Calculated properties

When NaCu3Se2 (R-3m) (in the NaCu3Te2 lattice) is calculated with HSE, the theoretical VBM–CBM gap is 0.63 eV.

Experimentally, unstrained In3GaAs4 (alloy, F-43m) has a band gap of 0.57 eV (13 K, photoluminescence). We ran HSE on In3GaAs4 (Amm2) (+1.5% biaxial strain in the (001) plane) and found that its theoretical VBM–CBM gap is 0.35 eV.

When Ta3Ni4 (I4/mmm) is calculated with TM, the theoretical VBM–CBM gap is 0.00 eV.

We ran r²SCAN on MnFe3Co (I4mm) and found that its theoretical VBM–CBM gap is 0.00 eV.

When Au3Cu7 (C2/m) (+2.4% uniaxial strain parallel to [100]) is calculated with HSE, the theoretical VBM–CBM gap is 0.00 eV.

When Nb3Fe2Cu (P4/mmm) (on the lattice of Hf3Fe2Cu) is calculated with PBEsol+DMFT, the theoretical VBM–CBM gap is 0.00 eV.

We ran optB88-vdW on La2Zn3Hg5 (C2) and found that its theoretical VBM–CBM gap is 0.00 eV.

We ran optB88-vdW on AuAlSiSe4 (I-4) and found that its theoretical VBM–CBM gap is 1.16 eV.

We ran optB88-vdW on VMo3Se7Te (P3m1) and found that its theoretical VBM–CBM gap is 0.00 eV.

We ran GW (G0W0@PBE) on C10H10Cl2HgN6O2 (P-1) and found that its theoretical VBM–CBM gap is 4.94 eV.

Experiment gives unstrained ZnO (zinc blende, F-43m) a band gap of 3.27 eV. When zinc oxide (F-43m) (under +3.38% shear between [110] and [001]) is calculated with GGA-PBEsol, the theoretical VBM–CBM gap is 0.56 eV.

When CoPt5 (C2/m) is calculated with r²SCAN, the theoretical VBM–CBM gap is 0.00 eV.